Benchmark for Ba5Re3O15Br (P63cm)

### Volume
| source | value | notes |
|---|---|---|
| r2SCAN+rVV10 | 16.77 Å³/atom | calculated |
| DFT-r2SCAN | 17.13 Å³/atom | calculated |
| measured | 16.90 Å³/atom | diffraction |